How well do first-principles methods describe C16H24Cl4CuN2 (C2)?

### Band gap
| source | value | notes |
|---|---|---|
| r²SCAN+rVV10 | 1.29 eV | calculated |
| TPSSh | 2.07 eV | calculated |
| HSE06 | 2.96 eV | calculated |
| r²SCAN+D3(BJ) | 1.30 eV | calculated |
| PBEsol+DMFT | 2.54 eV | calculated |
| N12 | 0.61 eV | calculated |
| LDA | 0.90 eV | calculated |
| HSE06+D3 | 2.97 eV | calculated |
| PBEsol+SOC | 0.65 eV | calculated |
| r2SCAN | 1.31 eV | calculated |
| rVV10 | 0.73 eV | calculated |
| expt. | 2.53 eV | optical gap, ligand-to-metal charge-transfer edge |

### Volume
| source | value | notes |
|---|---|---|
| HSE06+D3 | 10.78 Å³/atom | calculated |
| r²SCAN+rVV10 | 10.44 Å³/atom | calculated |
| rVV10 | 10.56 Å³/atom | calculated |
| r²SCAN+D3(BJ) | 10.51 Å³/atom | calculated |
| expt. | 11.25 Å³/atom | 293 K, diffraction |
| expt. | 11.23 Å³/atom | 293 K, diffraction |